First-principles data

Compound, Symmetry, experiment, Theory, Volume [Å3/atom]
tetragonal ZrGa₃, I4/mmm, volume = 17.21 Å³/atom (diffraction), r²SCAN, 17.2
B2 iron rhodium, Pm3̄m, volume = 13.41 Å³/atom (diffraction), r²SCAN, 13.4